{"formula": "K2Li2SnTe4", "sg": "C222", "xc": "DFT-PBEsol", "volume [Å³/atom]": 33}
{"formula": "ordered Ge0.5Sn0.5O2", "sg": "Pmmm", "xc": "DFT-PBEsol", "volume [Å³/atom]": 11}
{"formula": "CaCd3", "sg": "Pm-3m", "xc": "DFT (LDA)", "volume [Å³/atom]": 22}
{"formula": "SrIn5", "sg": "P6/mmm", "xc": "DFT (LDA)", "volume [Å³/atom]": 26}
{"formula": "double perovskite Cs2NaScBr6", "sg": "Fm-3m", "xc": "DFT (LDA)", "volume [Å³/atom]": 31}
{"formula": "Sc5Y3N8", "sg": "P4mm", "xc": "r²SCAN+D3(BJ)-ATM", "volume [Å³/atom]": 13}
{"formula": "Ga2AlIn2Sb5", "sg": "R3m", "xc": "PET-OMat-S (machine-learned potential)", "volume [Å³/atom]": 33}
{"formula": "MnNi7", "sg": "Fm-3m", "xc": "r²SCAN+rVV10", "volume [Å³/atom]": 11}
{"formula": "Heusler ScPd2Sn", "sg": "Fm-3m", "case": "+1% uniaxial strain along [001]", "xc": "DFT-PBEsol", "volume [Å³/atom]": 17, "expt.": "unstrained ScPd2Sn (Fm-3m): volume 17.19 Å³/atom (diffraction)"}
{"formula": "Ti2TaSn", "sg": "P4/mmm", "xc": "MS-B86bl", "volume [Å³/atom]": 18}
{"formula": "Si3C", "sg": "Imm2", "case": "-1.5% biaxial strain in the (001) plane", "xc": "DFT-PBEsol", "volume [Å³/atom]": 14}
{"formula": "InGaAl2Sb4", "sg": "P-42m", "xc": "DFT-PBEsol", "volume [Å³/atom]": 30}
{"formula": "ordered Ta0.5Nb0.5Pt", "sg": "C2/m", "case": "+2.4% biaxial strain in the (001) plane", "xc": "r²SCAN+SOC", "volume [Å³/atom]": 17}
{"formula": "barium zirconate", "sg": "I4/mcm", "case": "-3% biaxial strain in the (001) plane", "xc": "rVV10", "volume [Å³/atom]": 15, "expt.": "unstrained BaZrO3 (Pm-3m): volume 14.73 Å³/atom (diffraction)"}
{"formula": "SrAg2PbS4", "sg": "I-42m", "case": "+1.5% uniaxial strain along [100]", "xc": "WC", "volume [Å³/atom]": 23}
{"formula": "CuSi2P3", "sg": "Imm2", "case": "at 3 GPa", "xc": "DFT-r2SCAN", "volume [Å³/atom]": 17}